Computed values

crystal & method & result & observed \\
\hline
benitoite (BaTiSi3O9) & r2SCANh & bulk modulus 124 GPa & bulk modulus = 117.9 GPa (benitoite, low-pressure hexagonal, single crystal, single-crystal X-ray diffraction compression) \\
tetragonal YPO4 & B3LYP & highest phonon at Γ with LO-TO splitting 1176 cm⁻¹ & - \\